Calculated properties

GGA-PBEsol predicts that cesium gold hafnium selenide (Cs₂Au₂HfSe₄) (C222) has a volume of 29.7 Å^3/atom.

r²SCAN predicts that nickel cobalt silicide (NiCo₃Si₈) (Cmmm) (biaxial ε∥ = -1.6%, (001) plane) has a near-Fermi-level density of states (DOS, window half-width ≈ 0.4 eV) of 0.257 states/eV per atom, an energy difference ΔE with respect to the unstrained lattice of 7.218 meV per atom and an average in-plane stress (tensile positive) of -5.915 GPa.

MACE-MPA-0 (machine-learned potential) gives potassium gold copper selenide (K₂AuCuSe₂) (C2/m) a volume of 32.6 Å^3/atom.

GGA-PBEsol gives TiV₃W₈ intermetallic (P4̄m2) a net magnetic moment μ of 0.08 Bohr magnetons per atom.

BLYP gives RuCo₂Ni intermetallic (Cm) a net magnetic moment μ of 0.75 Bohr magnetons per atom.

GGA-PBEsol gives LaZn₂ intermetallic (Imma) (biaxial ε∥ = -1.5%, (010) plane) a calculated band gap of 0.00 eV.

GGA-PBEsol gives Hf₂Ga₃ intermetallic (Cmcm) a volume of 17.4 Å^3/atom. When Hf2Ga3 (Fdd2) is measured, the volume is 17.53 Å³/atom (diffraction).

PET-OMat-S (machine-learned potential) predicts that Mo5Ru3Ni2 (Cm) (at 10 GPa) has a volume of 13.7 Å^3/atom.